crystal	symmetry	system	method	remark	result	experiment
Ru3GaGe2	P63/mmc	-	PET-OMAD-S (machine-learned potential)	-	mean atomic volume 16.3 Å^3/atom	-
HgGa4As4S	R3m	-	PET-OMat-S (machine-learned potential)	-	C44 29.30 GPa; polycrystalline Poisson's ratio ν (Hill average) 0.257; vL (polycrystal) 4.253 km s⁻¹; transverse sound velocity vt of the polycrystalline aggregate 2.433 km s⁻¹; θD^el 277.6 K	-
Hf3Ti2S5Se5	Cm	under biaxial strain of -3% in the (010) plane	HISS	-	theoretical direct gap Eg,dir 0.915 eV	-
Ba3As2Bi	P-62m	-	r²SCAN	-	hole effective mass (harmonic mean over directions) 0.684 m0; isotropic shear modulus μ (Hill approximation) 15.18 GPa; Hill-averaged Young's modulus 39.40 GPa; C11 53.54 GPa; C12 27.98 GPa	-
CaMgO2	Pmmn	-	r²SCAN	doubtful	electron effective mass 0.84 m0	-
Cu4Ge	P4/nbm	-	HSE06	-	mean atomic volume 13.8 Å^3/atom	-
Cs6TaNbS8	P-43m	-	r²SCAN	-	electron effective mass 0.97 m0	-
Sc6TeO12	R-3	-	WC	-	theoretical band gap Eg 3.78 eV	-
PtNb2S4Se2	C2/m	-	GFN1-xTB (tight binding)	-	density of states within about 0.2 eV of the Fermi energy 0.294 states/eV per atom	-
Mg2GeO4	I-42d	-	HSE06	-	theoretical direct gap Eg,dir 5.165 eV	Mg2GeO4 (spinel, Fd-3m): optical gap = 5.1 eV (film, spectroscopic ellipsometry)
TaMo3S8	Imm2	-	r²SCAN-L	doubtful: it includes the strain energy of another functional's geometry	E_f -1.03 eV per atom	-
Mg2TaN3	C2/m	-	SevenNet-0 (machine-learned potential)	-	mean atomic volume 10.7 Å^3/atom	-
GePBr	P63mc	at 3 gigapascals	rev-vdW-DF2	-	mean atomic volume 21.4 Å^3/atom	-
Ga3BN3Sb	Cm	at 9 gigapascals	WC	-	density of states within about 0.2 eV of the Fermi energy 0.228 states/eV per atom	-
Cs8SeSTe2	P2/m	-	SCAN+rVV10	doubtful: it includes the strain energy of another functional's geometry	E_f -1.22 eV per atom	-
MnTaSe3	P21/m	at 4 GPa	HSE06	-	theoretical band gap Eg 0.00 eV	-
Mg2SnGeP4	I-4	-	AM05	-	mean atomic volume 23.8 Å^3/atom	-
HfPd2O6	P-31m	-	RPA@r²SCAN	-	E_f -1.44 eV per atom	-
In2GaAlO6	Cm	+1% biaxial strain parallel to (010), zero out-of-plane strain	r²SCAN	doubtful	hole effective mass (harmonic mean over directions) 3.512 m0	-
WAu2Ni2	C2/m	-	OFR2	-	density of states within about 0.2 eV of the Fermi energy 0.413 states/eV per atom	-
Li2MnCl4	I-4	-	LDA+U	-	net magnetic moment μ 0.71 μB per atom	-
C22H18N4O6S2	P21/c	under uniaxial strain of +0.5% in the [100] direction	r²SCAN+D3(BJ)-ATM	-	strain-induced change in total energy 0.027 meV per atom; uniaxial stress σ (positive in tension) 0.193 GPa	-
C15H10O2	P-1	-	r²SCAN+D3(BJ)	doubtful	electron effective mass 3.44 m0	-
NaCrF6	Fm-3m	same cell size and shape as NaMoF6	r²SCAN	-	DOS spin polarization near EF 100 %; maximum spin magnetic moment on a single atom 1.142 μ_B	-
wolframite-type NiMoO4	-	under biaxial strain of -3% in the (001) plane	r²SCAN	-	maximum spin magnetic moment on a single atom 1.606 μ_B; strain-induced change in total energy 18.53 meV per atom; mean in-plane stress σ∥ (positive = tensile) -9.407 GPa	unstrained NiMoO4 (C2/m): ordered moment = 1.62 μB (for Ni, 1.5 K, neutron powder diffraction)
Fe3Pt4In	Pmmm	-	PET-OMat-S (machine-learned potential)	-	minimum optical phonon frequency ω_min at the Γ point (imaginary modes negative) 58.56 cm⁻¹	-
C3H5AuClN	P21/m	at 8 gigapascals	HSE06+D3	-	a-axis lattice constant 3.767 Å; unit-cell parameter b 5.630 Å; c-axis length 9.730 Å; density 4.657 g cm⁻³; mean distance to the closest neighbouring atom 1.280 Å; shortest C nearest-neighbour distance 1.082 Å	C3H5AuClN (P21/m): a = 4.463, b = 6.301, c = 10.063 Å (single crystal, 203 K, single-crystal X-ray diffraction, on the paper's own axes)
Ba2ZnO2Cl2	C2/m	same cell size and shape as Sr2ZnO2Cl2	HSE06+BSE	-	electron–hole binding energy of the lowest direct excitonic state 0.953 eV; real part of the complex refractive index at 589 nm with excitonic effects 1.975	-
NaInAsH	P63mc	-	PBEsol	-	theoretical direct gap Eg,dir 0.896 eV	-
FeCo3Ge	Cmcm	at 2 gigapascals	r²SCAN+rVV10	-	net magnetic moment μ 1.50 μB per atom	-
Ta3CoPd2Ge3	Amm2	-	TPSS	doubtful: it includes the strain energy of another functional's geometry	E_f -0.38 eV per atom	-
CaV2O6	P-31m	-	PBEsol	-	mean atomic volume 11.6 Å^3/atom	-